In experiments on CaSiN2 (Pbca), the optical gap is 4.5 eV (at an unstated temperature, by diffuse reflectance). With DD-r²SCANH, we obtain for CaSiN2 [Pbca, orthorhombic] (on the r2SCAN structure) a theoretical band gap of 5.56 eV.
As measured, Y2O3 (Ia-3) has a formation enthalpy of -1906.7 kJ/mol. Calculations on cubic Y2O3 [Ia-3] with GGA-PBEsol yield an energy of formation of -3.66 eV/atom.
Measurements on HgSe (F-43m) find a formation enthalpy of -43.3 kJ/mol. With BLYP, we obtain for zinc-blende HgSe [F-43m] an energy of formation of -0.05 eV/atom.
Experiment gives K3YF6 (P21/c) a = 6.338, b = 6.543 Å (single crystal, single-crystal X-ray diffraction, on the paper's own axes). With BEEF-vdW, we obtain for K3YF6 [P2_1/c, monoclinic] a lattice constant a of 6.458 Å, a lattice constant b of 6.716 Å, a lattice constant c of 11.194 Å and a cell angle β of 124.40 degrees.
Measurements on Ni2MnSn (Fm-3m) find a formation enthalpy of -119 kJ/mol (give or take 0.03, by high-temperature direct reaction calorimetry). Calculations on Heusler Ni2MnSn [Fm-3m, cubic] with RPBE yield an energy of formation of -0.17 eV/atom.
Calculations on half-Heusler LiCdP with revPBE+D3 yield a volume of 17.7 Å³/atom.
When KN3 (I4/mcm) is measured, a = 6.09, c = 7.06 Å (tetragonal, F5_2). With DFT-LDA, we obtain for tetragonal KN3 [I4/mcm, tetragonal] a lattice constant a of 5.910 Å and a lattice constant c of 6.741 Å.
Measurements on CaZn2N2 (P-3m1) find a = 3.464, c = 6.01 Å (powder X-ray diffraction). With r2SCAN meta-GGA, we obtain for CaZn2N2 [P-3m1, trigonal] a lattice constant a of 3.443 Å.